First-principles data

With PBEsol, we obtain for NiPdSi(11-20) surface (P3m1) (film 7.9 angstroms in thickness) a WF of 5.0 eV.

Calculations on elemental tantalum(111) surface (Im-3m) (film 9.6 angstroms in thickness) with LDA yield a WF of 4.2 eV. In the lab, the (111) surface of Ta (Im-3m) shows a work function of 4 eV (single crystal, (111) face, linear temperature fit extrapolated to 0 K, thermionic emission).

With r²SCAN, we obtain for the (111) surface of L12 TaCo3 (Pm-3m) (10.4 Å film) a WF of 5.0 eV.

With PBE, we obtain for the (010) surface of B3AlP2As2 (Cm) (5.1 Å film) a WF of 5.2 eV.

Calculations on bcc molybdenum(110) surface (film 11.2 angstroms in thickness) with PBE yield a WF of 4.5 eV. In experiments on it, the work function is 4.95 eV ((110) face).

With PBE, we obtain for Ga2CO(11-20) surface (P3m1) (film 5.0 angstroms in thickness) a WF of 5.0 eV.

With LDA, we obtain for ordered Al0.75In0.25(100) surface (I4/mmm) (film 6.3 angstroms in thickness) a WF of 4.5 eV.

Calculations on a (001) film of ScS (about 8 Å thick) with PBEsol yield a WF of 2.9 eV.

Calculations on FeNi(100) surface (C2/m) (film 4.1 angstroms in thickness) with r²SCAN yield a WF of 4.9 eV.

With LDA, we obtain for rock-salt thorium monosulphide(110) surface (film 4.0 angstroms in thickness) a WF of 3.3 eV. Experimentally, ThS (Fm-3m) has a work function of 3.4 eV (Richardson value, A = 100 A/cm2K2, thermionic emission).

Calculations on an aluminum atom occupying a germanium lattice site (AlGe) in a sheet of GeTiO3 (1 in every 6 substituted) with PBE (remark: doubtful) yield a WF of 4.3 eV.

With PBEsol, we obtain for a neutral vacant tellurium site (VTe) (site 2 of 4) in a sheet of Sb4AsTe4Br (calculated in a cell of 20 atoms) (remark: doubtful) a WF of 4.9 eV.